First-principles data

ordered W₀.₅Mo₀.₅Se₁.₇₅Te₀.₂₅ [P3m1, No. 156], Vac_Se× center (site 5 of 7), 36-site supercell, all Δμ = 0 relative to the elemental phases
functional: r2SCAN+D3(BJ)-ATM
formation energy E_f: 3.43 eV

Hf₂N₂S [P6₃/mmc, No. 194], (112̄0) face, 5.3 Å thin film
functional: revPBE
computed smallest valence-to-conduction band gap at the same k-point: 1.613 eV

anti-NiAs-type NbN
functional: PBEsol
average volume per atom: 10.4 Å3/atom
lab value: volume = 10.55 Å³/atom (diffraction)

Si₄Ge₃C [P4̄3m, No. 215], As_Ge center, 1 in every 24 substituted
functional: GFN1-xTB (tight binding)
electronic density of states near the Fermi level (within about 0.4 eV): 0.134 states/eV per atom

InAl₂N₃ [P3m1, No. 156]
functional: HSE06@PBE
computed largest Eg near the Fermi energy: 1.657 eV
computed energy of the lowest unoccupied state relative to the highest occupied state: 1.657 eV

beta-Ge₃N₄ [P6₃/m, No. 176], Vac_Ge× center, calculated in a cell of 28 atoms
functional: PBE
total magnetization of the cell: 4 μB
maximum site-projected spin moment: 0.663 μB

cubic KBH₄ [F4̄3m, No. 216], (110) face, 11.9 Å thin film
functional: PBE
separation of the film's two opposite outermost atomic planes: 11.37 Å
minimum interatomic distance: 1.228 Å

ZrTi4N5 [I4/m]
functional: PBE
remark: doubtful: it includes the strain energy of another functional's geometry
E_f: -1.68 eV atom⁻¹